Crystal	Space group	Case	Theory	Remark	Result	measured
ordered Ge1.5Si1.5N4	P-6	O substituting for N (O_N) (next to 3 Ge), 1 in 16	PBE	-	theoretical widest band gap in the vicinity of the Fermi level 2.434 eV; theoretical E_gap (HOMO-LUMO) 0.000 eV	-
GaAl3N4	Cm	neutral N vacancy (site 6 of 8), 32-atom cell	LDA	-	theoretical widest band gap in the vicinity of the Fermi level 2.490 eV; theoretical E_gap (HOMO-LUMO) 0.000 eV	Al0.75Ga0.25N (alloy, wurtzite, P63mc): band gap 5.25 eV (film, 300 K, deep-UV photoluminescence)
ordered W0.5Mo0.5SSe	P-3m1	-	HSE06	-	theoretical widest band gap in the vicinity of the Fermi level 1.032 eV; theoretical E_gap (HOMO-LUMO) 1.032 eV	W0.5Mo0.5SSe (alloy, P63/mmc): optical gap 1.74 eV (nanostructure, UV-Vis absorbance)
chalcopyrite AgInSe2	I-42d	neutral Cu interstitial, 32-atom cell	r2SCAN+D3(BJ)	-	theoretical widest band gap in the vicinity of the Fermi level 0.260 eV; theoretical E_gap (HOMO-LUMO) 0.000 eV	undoped AgInSe2 (chalcopyrite, I-42d): band gap 1.24 eV (300 K)
ordered WSe0.25Te1.75	Pm	-	rev-vdW-DF2	-	theoretical widest band gap in the vicinity of the Fermi level 0.747 eV; theoretical E_gap (HOMO-LUMO) 0.747 eV	-
Sb2Se2Te	-	As substituting for Te (As_Te) in a sheet, 14.3% As	PBE+D3	doubtful: the moment doesn't fit the electron count, so bands are partly filled on this k-mesh	theoretical widest band gap in the vicinity of the Fermi level 0.685 eV; theoretical E_gap (HOMO-LUMO) 0.000 eV	-
In2AlP2As	P3m1	Ge substituting for As (Ge_As), 1 in 4	r²SCAN	doubtful: the moment doesn't fit the electron count, so bands are partly filled on this k-mesh	theoretical widest band gap in the vicinity of the Fermi level 0.626 eV; theoretical E_gap (HOMO-LUMO) 0.000 eV	-
ordered In0.5Ga0.5S0.5Se0.5	-	neutral missing Ga atom (V_Ga) in a sheet, 36-atom cell	HSEsol	-	theoretical widest band gap in the vicinity of the Fermi level 1.786 eV; cell spin magnetic moment 1 μB; largest local spin magnetic moment μ_spin 0.058 μB	-
Al2H3P3O9	P63/m	Cl substituting for O (Cl_O) (2-fold site), 1 in 18	HSE06@PBE	-	theoretical widest band gap in the vicinity of the Fermi level 2.553 eV; theoretical E_gap (HOMO-LUMO) 2.368 eV; cell spin magnetic moment 1 μB; largest local spin magnetic moment μ_spin 0.253 μB	-
ordered Sn0.25Ge0.75Se0.5Te0.5	P1	neutral F interstitial (F_i), 32-atom cell	PBE	-	theoretical widest band gap in the vicinity of the Fermi level 0.277 eV; theoretical E_gap (HOMO-LUMO) 0.000 eV	-
zincblende beryllium sulphide	F-43m	-	PBE	-	theoretical widest band gap in the vicinity of the Fermi level 3.147 eV; theoretical E_gap (HOMO-LUMO) 3.147 eV	band gap 5.5 eV
Al5BP6	Cm	neutral Al self-interstitial (Al_i), 36-atom cell	PBE+D3(BJ)	-	theoretical widest band gap in the vicinity of the Fermi level 0.339 eV; theoretical E_gap (HOMO-LUMO) 0.000 eV	-